{"compound": "chalcopyrite silver selenogallate", "space_group": "I4̄2d, No. 122", "system": "structure from r2SCAN relaxation", "measured": "band gap = 1.81 eV (298 K, direct)", "method": "HLE17", "calculated smallest direct gap [eV]": 1.10}
{"compound": "δ-aluminium oxide hydroxide", "space_group": "Pmn2₁, No. 31", "measured": "bulk modulus = 162.9 GPa (single crystal, Brillouin scattering)", "method": "HSE", "incompressibility [GPa]": 168}